rev-vdW-DF2 gives Sn3Ge2C [P3m1] (-2.4% biaxial strain in the (0001) plane) a relative change in the (0001) interplanar spacing of 0.644 %.
HSE06+D3(BJ) predicts that Cu2O [Pn-3m] (-0.75% biaxial strain in the (001) plane) has a theoretical E_gap of 2.04 eV. In experiments on unstrained Cu2O (Pn-3m), the band gap is 2.1 eV (298 K).
SevenNet-0 (machine-learned potential) gives AlMoRh [Pmmm] a Voigt–Reuss–Hill shear modulus of 26.73 GPa, a Hill-averaged Young's modulus of 75.95 GPa, a polycrystalline Poisson's ratio ν (Hill average) of 0.420, a polycrystalline longitudinal elastic wave velocity v_l of 5.232 km s⁻¹, a polycrystalline transverse sound velocity of 1.938 km s⁻¹ and a Θ_D (elastic) of 252.0 K.
rSCAN predicts that titanium dioxide [P4_2/nmc] (at the lattice parameters of HfO2) has a theoretical E_gap of 2.24 eV. As measured, unstrained TiO2 (phase not stated) has a band gap of 3.1 eV (approximate).
PBE gives wurtzite silicon carbide (uniaxial strain ε = -3% along [1-100]) (remark: without LO-TO splitting) a highest Γ-point phonon frequency of 828 cm⁻¹. When unstrained SiC (3-layer polytype, F-43m) is measured, the highest zone-centre phonon is 795 cm⁻¹ (Raman).
LDA gives Ni2ReSn [Fm-3m] (remark: doubtful; without LO-TO splitting) a highest Γ-point phonon frequency of 205 cm⁻¹.
LDA gives NaGaOTe [R3m] (at 2 GPa) a theoretical E_gap of 0.00 eV.
SCAN gives Ga2AlSbAs2 [Cm] (+2% biaxial strain in the (001) plane) a CBM effective mass of 0.04 m_0.